First-principles data

Crystal	Symmetry	Case	expt.	Method	Remark	Result
tetragonal BaSrHf2O6 (101)	I-42m	terminated by a half-occupied layer of BaO over O, from the bulk band edges	-	HSE06	-	EA 1.42 eV
monoclinic C12H8Cl2FeN4 (001)	P2_1/c	terminated by a half-occupied layer of H over a half-occupied layer of H, C, CH, C, Cl, N, H, N, C, C, FeC2, C, C, N, H, N, Cl, C, CH, C, 2 H, 2 H and C	-	r²SCAN+rVV10	-	specific surface energy 0.12 J m⁻²
cubic RhPSe	P2_13	missing Rh atom	-	r²SCAN with HSE06 band edges	further charges may be stable	photoluminescence linewidth at 300 K for recombination of a valence-band hole with the defect in charge state -1 0.20 eV
Y2PTe	P63/mmc	(0001) surface, ending in half a plane of Te over Y	-	r²SCAN+rVV10	-	vertical relaxation of surface tellurium (negative towards the centre of the slab) -0.06 Å
orthorhombic C3H10N2TeZn (100)	Pbcm	terminated by H over CH2	-	r²SCAN+rVV10	-	specific surface energy 0.11 J m⁻²
HgBeS2	Pna21	S on Hg's site	-	r²SCAN with HSE06 band edges	-	(+2/+1) double donor level above the valence band 0.26 eV; (+2/+1) double donor level below the conduction band 2.31 eV; (+1/0) donor level above the valence band 0.80 eV; donor ionization energy (+1/0) 1.77 eV; acceptor ionization energy (0/-1) 1.57 eV; (0/-1) acceptor level below the conduction band 1.01 eV
monoclinic gallium(III) oxide	-	missing O atom paired with S replacing O	-	HSE06	-	metastable (+4/+3) transition level above the valence band 2.10 eV; metastable (+4/+3) transition level below the conduction band 2.09 eV; metastable (+3/+2) triple donor level above the valence band 0.13 eV; metastable (+3/+2) triple donor level below the conduction band 4.06 eV; metastable (+2/+1) double donor level above the valence band 3.58 eV; metastable (+2/+1) double donor level below the conduction band 0.60 eV
Nb3Si0.5B1.5	P4/mbm	substitutionally disordered alloy	-	r2SCAN	-	mixing energy 34.4 meV per atom; Ω (regular solution model) 0.459 eV per shared site; volumetric mass density 7.59 g cm⁻³; excess volume relative to Vegard's law 0.5 %
monoclinic zirconium dioxide	-	missing Zr atom paired with Ta replacing Zr	-	HSE06	shallow levels aren't counted	lowest charge at which the defect is stable -3 e
AgCuF3	P-1	neutral F vacancy, site 2i at 0.19 0.27 0.96, F-rich	-	r2SCAN	-	E_f 3.58 eV
monoclinic ErMoO4Cl	C2/m	O on the Cl site	-	r²SCAN with HSE06 band edges	-	number of unpaired spins in charge state +1 0.00; number of unpaired spins in charge state 0 1; number of unpaired spins in charge state -1 0.00
vlodavetsite (Ca2Al(SO4)2ClF2·4H2O)	-	(101) facet, terminated by a half-occupied layer of Cl over H, from the bulk band edges	-	r2SCAN	-	EA 1.48 eV
yavapaiite-type BaHf(PO4)2	-	missing Ba atom, in the growth environment that most promotes this defect	-	r²SCAN with HSE06 band edges	-	defect formation energy at mid-gap -0.03 eV
orthorhombic NpSi (021)	Cmcm	terminated by Np over Si	-	r2SCAN	-	specific surface energy 1.06 J m⁻²
trigonal SrAs2O6	P-31m	missing As atom, in the growth environment that most promotes this defect	-	r²SCAN with HSE06 band edges	-	energy of formation for net charge -4 with the electron chemical potential at the VBM 22.92 eV; energy of formation for net charge -5 with the electron chemical potential at the VBM 28.35 eV
gallium nitride	-	missing Ga atom, in the growth environment that most promotes this defect	-	r²SCAN with HSE06 band edges	-	energy of formation for net charge +3 with the electron chemical potential at the VBM 5.22 eV; energy of formation for net charge +2 with the electron chemical potential at the VBM 6.02 eV; energy of formation for net charge 0 with the electron chemical potential at the VBM 7.17 eV; energy of formation for net charge -1 with the electron chemical potential at the VBM 8.70 eV; energy of formation for net charge -2 with the electron chemical potential at the VBM 10.58 eV; energy of formation for net charge -3 with the electron chemical potential at the VBM 12.93 eV
monoclinic Ba5SnTe6	C2/m	Te on the Sn site	-	r²SCAN+rVV10 with HSE06 band edges	further charges may be stable	ZPL position for electron capture by a center of charge -1 1.25 eV; lattice relaxation energy for electron capture by the -1 charge state 0.58 eV; average vibrational quantum for electron capture by a centre of charge -1 12 meV; lower-bound Huang-Rhys factor for capture of an electron by the defect with charge -1 48.2; classical nonradiative multiphonon (NMP) barrier for electron capture in charge state -1 0.19 eV; vertical emission energy for radiative electron capture by the -1 state 0.67 eV
Sc0.754Y0.246N	Fm-3m	substitutionally disordered alloy	-	HSE06	-	calculated band gap with SOC 0.98 eV; calculated minimum direct band gap over the sampled k-points 1.82 eV; calculated bowing parameter b of the energy gap -0.14 eV
HoBi2O4Br	P4/mmm	(001) surface, ending in half a plane of Br over Bi, from the bulk band edges	-	r2SCAN	4f levels left out	EA 5.16 eV
BiCrO3	Pnma	(001) surface, ending in 2 O over O	-	r²SCAN+U	-	local moment on the chromium atoms nearest the surface 2.27 μB
trigonal Ba3Zr2TiO9 (10-10)	P-3m1	terminated by a half-occupied layer of O over BaTiO, from the bulk band edges	-	r2SCAN	-	ionisation energy 6.06 eV
monoclinic La3InO3 (100)	C2/m	terminated by O over In	-	r2SCAN	-	specific surface energy 0.73 J m⁻²
InSbS	C2/m	self-trapped electron	-	r²SCAN+rVV10	no self-trapped carrier was found	polaron binding energy 0.00 eV
monoclinic boron carbide	Cm	Si replacing C, 2a (0.2, 0, 0.99), allowed μi giving the lowest defect ΔHf	-	r²SCAN with HSE06 band edges	-	defect formation energy at mid-gap 0.97 eV
monoclinic Ag2CdGeTeSe3	Cm	F replacing Se, site at 0.85 0 0.71, multiplicity 2, Wyckoff letter a	-	r²SCAN+rVV10 with HSE06 band edges	further charges may be stable	(+1/-1) transition level above the valence band 0.60 eV; (+1/-1) transition level below the conduction band 0.09 eV
4H-silicon carbide	P6_3mc	Sc replacing Si paired with Ge replacing Si	-	HSE06	shallow levels aren't counted	highest stable q 0 e; lowest charge at which the defect is stable -1 e
monoclinic CuTaS3	P2_1/m	-	CuTaS3 (Pnma): volume = 19.80 Å³/atom (diffraction)	r²SCAN+rVV10	-	atomic volume 20.1 Å^3/atom
MgHgO2	R-3m	Al on Mg's site, in equilibrium with the phases into which the crystal would decompose	-	r²SCAN with HSE06 band edges	further charges may be stable	energy of formation for net charge +1 with the electron chemical potential at the VBM -1.45 eV
tetragonal tin monoxide	-	missing O atom paired with a missing O atom	-	r2SCAN	-	metastable (+2/+1) double donor level above the valence band 0.04 eV; metastable (+1/0) donor level above the valence band 0.04 eV
tetragonal AgMg2GaS4	I-42m	missing S atom	-	r²SCAN with HSE06 band edges	-	zero-phonon transition energy for hole capture by the q = -1 defect 3.06 eV; lattice reorganization energy λ (h⁺ capture, initial q = -1) 0.46 eV; mean phonon energy Eph for capture of a hole by the -1 charge state 31 meV; lower-bound estimate of the Huang–Rhys parameter S for hole trapping in charge state -1 15.1; classical hole capture barrier (q = -1) 3.63 eV; peak photon energy emitted if hole capture by the -1 charge state is radiative 2.59 eV
scheelite-type rubidium perrhenate (101)	-	terminated by Rb over O	-	r2SCAN	-	average surface stress (fxx + fyy)/2 (positive in tension) 0.0 N/m
monoclinic tantala	Cm	Ti replacing Ta, site at 0.48 0 0.45, multiplicity 2, Wyckoff letter a	-	HSE06	-	(-1/-2) double acceptor level above the valence band 4.10 eV; (-1/-2) double acceptor level below the conduction band 0.53 eV